Formula & Method & Longitudinal sound velocity [km s⁻¹] & Shear wave velocity [km s⁻¹] & T$_{Debye}$ [K] & measured \\
\hline
B1 NaF & rev-vdW-DF2 & 5.75 & 3.44 & 485 & longitudinal speed of sound 5.666 km/s (isotropic speed), transverse speed of sound 3.33 km/s (cubic, single crystal, 298 K), Debye temperature 492 K (NaCl structure, 298 K, from elastic constants) \\